First-principles data

* ordered Zr0.5Ti0.5Ge [R-3m]: PET-OMAD-S (machine-learned potential) formation energy -0.7 eV/atom
* w-BN [P63mc], +2% uniaxial strain along [11-20]: non-SCC DFTB (tight binding) volume 6 Å³/atom [experiment: unstrained BN (F-43m): volume = 5.91 Å³/atom (diffraction)]